Simulation summary

Task: estimate the non-SCC DFTB+LJ (tight binding) result for rhombohedral MoS2.
Answer: CBM effective mass 0.85 m0
In experiments on MoS2 (P63/mmc), the electron mass is 0.85 m_e (approximate, electron-doped surface layer, density of order 1e13 cm-2, ARPES).

Q: What does GGA-PBE give for tetragonal TiHfSiGeO8 (I-4m2)?
A: The bulk modulus is 209 GPa.

Q: What does DFT-LDA give for the F_{i}^{×} defect in monoclinic Ge3Si7 (Cm) (30-atom cell) (remark: doubtful)?
A: The total magnetization of the cell is 0.000 μB and the max. atomic spin moment m_s is 0.000 μB.

Task: estimate the r²SCAN result for Sn2Si3Ge5 (C2).
Answer: lattice constant a 12.84 Å, b lattice parameter 5.770 Å, c-axis lattice parameter 9.086 Å, ρ 4.755 g/cm³, ⟨d_NN⟩ 2.450 Å and ∠(a, c) of the conventional cell 134.7 °

Task: estimate the optB86b-vdW result for B-Ta2O5 (C2/c) (remark: doubtful: it includes the strain energy of another functional's geometry).
Answer: heat of formation -3.0 eV atom⁻¹
In experiments on Ta2O5 (phase not stated), the formation enthalpy is -2050 kJ/mol (298 K).

Q: What does revPBE+D3(BJ) give for CdZnSe2 (P3m1)?
A: The calculated E_g is 0.7 eV.
Experiment gives CdZnSe2 (alloy, F-43m) a band gap of 2.1 eV (experimental value quoted from Adachi's 2009 compilation).

Q: What does WC give for a (11-20) film of YGa2 (about 13 Å thick, with Pb for the outermost Ga)?
A: The N(E) within ~0.2 eV of E_F is 0.479 states/eV per atom.

Q: What does r²SCAN give for the H_{i}^{×} defect in orthorhombic MoB4 (Immm) (40-atom cell, B-rich)?
A: The defect formation enthalpy ΔH_f is 1.5 eV.

Task: estimate the GGA-PBE result for a (010)-oriented orthorhombic Al3Ni2Co surface (Cmmm) (12.3 Å film).
Answer: net spin moment 0.0 μB per atom

Task: estimate the GGA-PBEsol result for a (11-20)-oriented rhombohedral GaAgNBr surface (R3m) (6.7 Å film).
Answer: γ_surf 0.5 J/m2

Q: What does GGA-PBE give for a (010)-oriented monoclinic Bi2Na2S3Te surface (Cm) (4.2 Å film)?
A: The calculated smallest direct gap is 2.128 eV.

Q: What does rev-vdW-DF2 give for hexagonal BN (P-6m2)?
A: The atomic volume is 9 Å³/atom.
Measurements on BN (F-43m) find a volume of 5.91 Å³/atom (diffraction).

Q: What does GGA-PBEsol give for a (11-20)-oriented L11 CuNi surface (8.6 Å film) (remark: doubtful)?
A: The net spin moment is 0.1 μB per atom.

Task: estimate the PET-OMAD-S (machine-learned potential) result for a (100)-oriented orthorhombic SnAg3 surface (Pmmn) (7.2 Å film).
Answer: γ_surf 0.8 J/m2

Q: What does r²SCAN give for the (0001) surface of ScCd3 (P63/mmc) (9.6 Å film)?
A: The ⟨d_NN⟩ is 3.022 Å, the film thickness t from the outermost nuclear positions is 7.484 Å and the shortest interatomic distance is 3.007 Å.

Task: estimate the PBE+D3(BJ) result for the Sn_{Cd} defect (site 2 of 2) in monoclinic Zn3Cd2MgO6 (Cm) (1 in 6) (remark: doubtful: it includes the strain energy of another functional's geometry).
Answer: substitutional energy 0.0 eV

Task: estimate the PET-OMat-S (machine-learned potential) result for monoclinic NiPd2PtGe4 (Pm).
Answer: bulk modulus 125 GPa

Q: What does PET-OMat-S (machine-learned potential) give for the Si_{Mo}^{×} defect in orthorhombic MoWSi4 (Cmmm) (36-atom cell, from the pure elements)?
A: The defect formation enthalpy ΔH_f is 4.8 eV.

Task: estimate the PBE+D3(BJ) result for the (11-20) surface of Al5P3As2 (R3m) (4.0 Å film).
Answer: CBM depth below vacuum 3.7 eV

Q: What does GGA-PBEsol give for a (100)-oriented orthorhombic MoNb surface (Cmmm) (8.1 Å film) (remark: doubtful: it includes the strain energy of another functional's geometry)?
A: The γ_surf is 3.3 J/m2.

Q: What does HSE06@PBE give for a sheet of InSe (R3m) (3 layers)?
A: The calculated E_g is 1.4 eV.
Measurements on InSe (gamma, layered, R3m) find an optical gap of 1.9 eV (few layers, 2 layers, photoluminescence).

Task: estimate the rev-vdW-DF2 result for the Sb_{Ge}^{×} defect (site 1 of 2) in trigonal ScGe2SbTe5 (P3m1) (36-atom cell, from the pure elements).
Answer: defect formation enthalpy ΔH_f 0.8 eV

Q: What does GGA-PBE give for the Ni_{Si} defect in monoclinic Zr2Hf2Si4Se3S (Cm) (1 in 16)?
A: The calculated energy gap between occupied and unoccupied states is 0.000 eV.

Task: estimate the GGA-PBE result for a (110) film of WO2 (about 10 Å thick).
Answer: N(E) within ~0.2 eV of E_F 0.357 states/eV per atom